Sr2Ca4SeTe5 [C2/m], -2% uniaxial strain along [010] | HSE | mean atomic volume 32.7 Å³ per atom
NbZr2TiN2 [Amm2, orthorhombic] | mBEEF | mean atomic volume 14.3 Å³ per atom
WCu3 [Fm-3m, cubic], -1.2% biaxial strain in the (001) plane | r²SCAN | mean atomic volume 12.6 Å³ per atom
C5H5ClIN [P21/m] | rVV10 | mean atomic volume 13.9 Å³ per atom [measured: volume 14.63 Å³/atom (295 K, diffraction)]
V5Si [Cmmm, orthorhombic], +1% biaxial strain in the (001) plane | PET-MAD-S 1.6 (machine-learned potential) | mean atomic volume 13.3 Å³ per atom
MgRuIn [Amm2, orthorhombic] | r²SCAN+D3(BJ) | mean atomic volume 16.7 Å³ per atom
CoCl2 (cobalt(II) chloride) [Fm-3m, cubic] | r²SCAN+rVV10 (remark: not the ground state) | mean atomic volume 18.7 Å³ per atom [measured: CoCl2 (R-3m): volume 21.09 Å³/atom (diffraction)]
Fe3PdPtNi7 [Pmmm, orthorhombic] | SevenNet-0 (machine-learned potential) | mean atomic volume 11.8 Å³ per atom
Ag (silver) [Im-3m, cubic] | MACE-MPA-0 (machine-learned potential) | mean atomic volume 18.3 Å³ per atom [measured: Ag (Fm-3m): volume 16.87 Å³/atom (diffraction)]
CaIn2SiO6 [Cc], at 2 GPa | PET-OMat-S (machine-learned potential) | mean atomic volume 13.3 Å³ per atom
MnBr2 (manganese bromide) [C2/m, monoclinic] | rVV10 | mean atomic volume 26.7 Å³ per atom
pyrophyllite dehydroxylate (Al2Si4O11) | r²SCAN+D3(BJ) | mean atomic volume 12.8 Å³ per atom [measured: volume 13.06 Å³/atom (diffraction)]
pre-perovskite PTO [I4/m, tetragonal], -3.6% uniaxial strain along [001] | MACE-MPA-0 (machine-learned potential) | mean atomic volume 15.4 Å³ per atom [measured: unstrained PbTiO3 (I4/m): volume 14.65 Å³/atom (293 K, diffraction)]
LaIr2Sn2 [I4/mmm] | SevenNet-l3i5 (machine-learned potential) (remark: doubtful: it relaxed to a cell whose proportions differ from the given one's by over 8%) | mean atomic volume 22.7 Å³ per atom
SrScAgTe3 [Cmcm] | PET-OMAD-S (machine-learned potential) | mean atomic volume 27.9 Å³ per atom
Pt4Ag3Sn [I4/mmm, tetragonal], +1.2% biaxial strain in the (110) plane | PET-OMAD-S (machine-learned potential) | mean atomic volume 16.2 Å³ per atom